- orthorhombic diiron nitride: SCAN density of states within about 0.4 eV of the Fermi level 0.929 states/eV per atom, spin polarisation near the Fermi level -28.42 %, largest spin moment on one atom 1.972 μB [observed: ordered moment = 0.06 μB (for Fe, average moment per Fe)]
- trigonal InGa₂Al₃N₆ [No. 156]: PET-OMat-S (machine-learned potential) shear modulus (Hill average) 103.1 GPa, Young's modulus (Hill average) 256.9 GPa, elastic constant C11 315.0 GPa, elastic constant C12 106.5 GPa, elastic constant C13 80.23 GPa, elastic constant C33 353.8 GPa
- monoclinic Ti₆NbAl₅ [No. 10], under 16 GPa pressure: r²SCAN lattice constant a 4.574 Å, lattice constant b 5.752 Å, lattice constant c 6.756 Å, density 4.851 g/cm³, mean distance to the nearest neighbour 2.683 Å, shortest distance from Nb to its first shell of neighbours 2.698 Å
- tetragonal Ga₂Al₂NAs₃ [No. 115], (001) biaxial strain, ε = +0.75%: PBEsol onset of strong absorption (10 per μm) 1.484 eV, reflectance at 589 nm 31.84 %, refractive index at 589 nm 3.411, extinction coefficient at 589 nm 0.750, refractive index at 193 nm 1.318, extinction coefficient at 193 nm 2.600
- monoclinic Li₂C₂N₂SeS [No. 6]: PBEsol hole mass (harmonic mean over directions) 1.270 m_e
- hexagonal SrPdO₃ [No. 194]: M11 theoretical band gap 8.41 eV
- rhombohedral Na₂MgHgF₆ [No. 146]: G0W0+BSE binding energy of the lowest direct exciton 1.630 eV, energy of the lowest bright exciton 3.801 eV, refractive index at 589 nm with excitons 1.523
- BaZrNi2Sb2 [R3m]: PBEsol density of states within about 0.2 eV of the Fermi level 0.343 states/eV per atom